Calculations on BiSbAs2O10 [P-1] (+2% biaxial strain in the (100) plane) with PBE yield a longest distance from Bi to its first shell of neighbours of 2.201 Å and a strain normal to the (100) plane of -0.961 %.
Calculations on PrMnSb [Pnma] with PBE yield a lattice constant a of 7.706 Å, a lattice constant b of 4.478 Å and a lattice constant c of 8.429 Å.
With PBEsol0, we obtain for rhombohedral BaTiO3 [R3m] (+4.5% shear strain between [0001] and [11-20]) a computed band gap of 4.4 eV. Measurements on unstrained BaTiO3 (tetragonal perovskite) find a band gap of 3.2 eV (approximate value).
With PBEsol, we obtain for calcium chloride (CaCl₂) [#225] a formation energy of -2.4 eV/atom. Experimentally, CaCl2 (Pnnm) has a formation enthalpy of -190 kcal/mol.
Calculations on Ag₃Zn [#221] (lattice parameters set to Hg₃Zn values) with PBE (remark: doubtful) yield a mean Fermi velocity of 11.28 10⁵ m/s.
With PBE, we obtain for KNa₂PS₄ [#121] a mean electron effective mass of 0.77 m_e.
Calculations on nickel aluminate (NiAl₂O₄) [#227] with rigid-ion Morse (force field) yield a shear modulus (Hill average) of 82.76 GPa, a Young's modulus (Hill average) of 221.0 GPa, an elastic constant C11 of 283.6 GPa, an elastic constant C12 of 193.1 GPa and an elastic constant C44 of 123.8 GPa.
With PBE, we obtain for AlB₃N₄ [#160] (under 3 GPa pressure) a computed band gap of 2.9 eV.
With r2SCAN, we obtain for Ru₂PtNi [#156] (-0.5% isotropic strain within the (0001) plane) a mean Fermi velocity of 3.325 10⁵ m/s, an energy relative to the unstrained cell of 1.192 meV/atom and a mean in-plane stress, positive in tension of -2.588 GPa.
Calculations on V₂W₂CN₃ [#25] (+1% isotropic strain within the (001) plane) with MACE-MPA-0 (machine-learned potential) yield a volume of 10 Å³/atom.
Calculations on TaAl [#65] (lattice parameters set to WAl values) with revTPSS yield a computed band gap of 0.0 eV. As measured, unstrained TaAl (phase not stated) has a band gap of 0 eV (metallic, no gap).
Calculations on CsTlI2 [P-3m1] with PBEsol yield a mean electron effective mass of 0.36 m_e.
With optB88-vdW, we obtain for SnGe₇SSe₇ [#6] a hole mass (harmonic mean over directions) of 0.442 m_e.
With PBE, we obtain for Sr₂HfRuO₆ [#123] (-1.5% isotropic strain within the (110) plane) a volume of 13 Å³/atom.
Calculations on iron(II) oxide (FeO) [#225] (+4.5% strain applied along the [111] axis) with r2SCAN yield a computed band gap of 0.0 eV.
With PBE+D3(BJ), we obtain for Ga₅P₃As₂ [#160] (+0.5% strain applied along the [0001] axis) a computed band gap of 1.2 eV. In the lab, unstrained GaAs0.4P0.6 (alloy, F-43m) shows a band gap of 2.1 eV (300 K).